Simulation summary

CsLaCl$_{4}$ (space group R-3m, rhombohedral) by DFT (PBEsol) → Voigt–Reuss–Hill shear modulus 10.43 GPa, isotropic Young's modulus in the Voigt–Reuss–Hill (VRH) scheme 27.31 GPa, c$_{11}$ 39.40 GPa, c$_{12}$ 21.33 GPa, c$_{13}$ 16.24 GPa
cubic cesium hexabromopalladate(IV) (space group Fm-3m), lattice parameters set to Cs2PdI6 values by DFT (PBEsol) → electron effective mass 0.81 m_0
Y$_{2}$ScInN$_{4}$ (space group R3m, rhombohedral), biaxially strained by -4.5% in the (0001) plane by DFT (PBEsol) → lattice parameter along the a axis 3.201 Å, unit-cell edge length c 33.06 Å, density ρ 6.683 g/cm³, average nearest-neighbor distance 2.285 Å, shortest In nearest-neighbour distance 2.288 Å, largest In–ligand distance in the first coordination shell 2.311 Å
AsI3 (space group R-3), at 1.5 GPa by rev-vdW-DF2 → mean atomic volume 34.1 Å^3/atom; vs measured: AsI3 (R-3) at ambient pressure: volume 40.19 Å³/atom (diffraction)
B2 NiZn by DFT (PBEsol) → density of states N(E) averaged over approximately E$_{F}$ ± 0.2 eV 0.575 states/eV per atom, average v$_{F}$ 4.549 10⁵ m/s
Ba$_{2}$Sr$_{2}$Sn$_{3}$Si$_{5}$ (space group Cm, monoclinic), biaxially strained by -3% in the (001) plane by DFT (r2SCAN) → mean atomic volume 27.8 Å^3/atom
Hg11Ga4P4Cl16 (space group C2/m), +2% uniaxial strain along [001] by r2SCAN+D4 → electron effective mass 0.62 m_0
InGaSSe (space group P-6m2), +1% biaxial strain in the (0001) plane by PET-MAD-S 1.6+D3(BJ) (machine-learned potential) → strain energy per atom 1.639 meV atom⁻¹, half-trace of the in-plane stress tensor (compression negative) 1.029 GPa
SnMgO$_{2}$, nanosheet, uniaxially strained by +1.5% along a shortest lattice vector by HSEsol (remark: doubtful) → E$_{vac}$ − E$_{CBM}$ 1.11 eV
trigonal IrTe$_{2}$ by rev-vdW-DF2 (remark: without LO-TO splitting) → top zone-centre optical mode 165 cm^-1
3R-TaS$_{2}$ by PBE+D3(BJ) → basal-plane ρλ 10.93 10⁻¹⁶ Ω m², product of resistivity and electron mean free path along the c direction 339.6 10⁻¹⁶ Ω m²
TiAlB$_{4}$ (space group Pmmm, orthorhombic) by RPBE (remark: doubtful: it includes the strain energy of another functional's geometry) → formation enthalpy -0.52 eV atom⁻¹
ordered Ge$_{0.5}$Sn$_{0.5}$O$_{2}$ (space group P2$_{1}$/m, monoclinic) by rigid-ion Morse (force field) (remark: doubtful) → mean atomic volume 11.7 Å^3/atom
CdZn$_{2}$Al$_{2}$O$_{6}$ (space group R3m, rhombohedral) by DFT (PBEsol) → computed minimum direct band gap 0.681 eV
MgCdS2 (space group R3m), +1% biaxial strain in the (0001) plane by RPBE → harmonic mean of the directional hole effective masses 0.508 m_0, strain energy per atom 1.446 meV atom⁻¹, half-trace of the in-plane stress tensor (compression negative) 0.866 GPa
θ-Al2O3 (space group C2/m), -2% biaxial strain in the (001) plane by rigid-ion Morse (force field) → strain energy per atom 6.291 meV atom⁻¹, half-trace of the in-plane stress tensor (compression negative) -5.213 GPa